DFT results

Task: estimate the r²SCAN result for CaHgZnS₃ in P3m1, No. 156.
Answer: average volume per atom 25.3 Å3/atom

Task: estimate the rVV10 result for SnPb₂O₄ in P1, No. 1 (+3% (001) biaxial strain).
Answer: average volume per atom 18.9 Å3/atom

Task: estimate the PBEsol result for RbKLiAs in P2₁/m, No. 11.
Answer: average volume per atom 31.2 Å3/atom

Q: What does PBEsol give for In₃Ga₂As₄Sb in R3m, No. 160 (P = 3 GPa)?
A: The average volume per atom is 25.9 Å3/atom.

Task: estimate the LDA+U result for Ni2As2O7 in C2/m (at 15 GPa).
Answer: average volume per atom 10.1 Å3/atom
In experiments on Ni2As2O7 (P1) at ambient pressure, the volume is 11.44 Å³/atom (295 K, diffraction).

Task: estimate the PET-OMAD-S (machine-learned potential) result for CaCdO₂ in R-3m, No. 166.
Answer: average volume per atom 13.2 Å3/atom

Task: estimate the HSE06 result for LaLu2Ga2 in I4/mmm.
Answer: average volume per atom 26.6 Å3/atom

Q: What does PET-OMAD-S (machine-learned potential) give for SrMg2SnSi in I4mm?
A: The average volume per atom is 24.6 Å3/atom.

Task: estimate the PBEsol result for K₄InIBr₄ in I4/m, No. 87.
Answer: average volume per atom 36.5 Å3/atom

Task: estimate the r2SCAN-L result for Ba₂SnO₄ in Pbam, No. 55.
Answer: average volume per atom 16.9 Å3/atom
As measured, Ba2SnO4 (I4/mmm) has a volume of 16.17 Å³/atom (diffraction).

Task: estimate the r²SCAN result for InSnCu₄ in F-43m, No. 216.
Answer: average volume per atom 15.0 Å3/atom

Q: What does HSE06 give for Pt₃Sn₂Pb in R32, No. 155?
A: The average volume per atom is 20.8 Å3/atom.

Q: What does MS-PBEl give for Rb₂Na₂SeTe in P4mm, No. 99?
A: The average volume per atom is 35.8 Å3/atom.

Q: What does r²SCAN give for ZnGaAsO in Pca2₁, No. 29?
A: The average volume per atom is 16.5 Å3/atom.

Task: estimate the r2SCAN+SOC result for TlMgScCl₆ in P312, No. 149.
Answer: average volume per atom 28.7 Å3/atom

Task: estimate the r2SCAN+SOC result for Mg2Ir2P in P4/mbm.
Answer: average volume per atom 16.0 Å3/atom

Q: What does PBEsol give for Hf₃ZrC₂N₂ in Pmm2, No. 25?
A: The average volume per atom is 12.0 Å3/atom.

Q: What does EAM (force field) give for TaNiCo₄ in F-43m, No. 216?
A: The average volume per atom is 12.2 Å3/atom.

Task: estimate the PET-OMat-S (machine-learned potential) result for Cd2Zn3SSe4 in R3m.
Answer: average volume per atom 25.3 Å3/atom

Task: estimate the SevenNet-l3i5 (machine-learned potential) result for Hf₂Ni₂AlSb in I-42d, No. 122.
Answer: average volume per atom 18.4 Å3/atom

Task: estimate the optB88-vdW result for Mg2La3In in Cmmm.
Answer: average volume per atom 30.7 Å3/atom

Task: estimate the LDA result for Cd₃Hg₂Se₅ in I-4m2, No. 119 (uniaxial [100] strain of +1%).
Answer: average volume per atom 27.9 Å3/atom

Task: estimate the r2SCAN+rVV10 result for PbSnSeTe in Amm2.
Answer: average volume per atom 30.1 Å3/atom

Task: estimate the PET-MAD-S 1.6 (machine-learned potential) result for Au₃TaS₃Te in R3m, No. 160.
Answer: average volume per atom 26.4 Å3/atom

Task: estimate the LDA result for Sn₅Ge₄Si₃ in Cm, No. 8.
Answer: average volume per atom 25.5 Å3/atom

Q: What does HSE06 give for hexagonal FeGe in P6/mmm (-2.4% uniaxial strain along [1-100])?
A: The average volume per atom is 15.4 Å3/atom.
As measured, unstrained FeGe (P213) has a volume of 12.89 Å³/atom (diffraction).

Q: What does PBEsol give for LiAuSb2 in C2/m (remark: doubtful: it relaxed to a cell whose proportions differ from the given one's by over 8%)?
A: The average volume per atom is 21.5 Å3/atom.

Task: estimate the PBEsol result for La₆LuScO₂ in Fm-3m, No. 225.
Answer: average volume per atom 25.8 Å3/atom

Q: What does PET-OMat-S (machine-learned potential) give for B5N2P2Sb in R3m?
A: The average volume per atom is 10.6 Å3/atom.

Q: What does rev-vdW-DF2 give for Ir₃Zn in P4/mmm, No. 123?
A: The average volume per atom is 14.2 Å3/atom.

Q: What does r2SCAN+D3(BJ)-ATM give for La₄S₂TeSeH₄ in C2/m, No. 12?
A: The average volume per atom is 19.5 Å3/atom.

Q: What does PBEsol give for Ca₂ZnO₃ in P-3m1, No. 164?
A: The average volume per atom is 12.1 Å3/atom.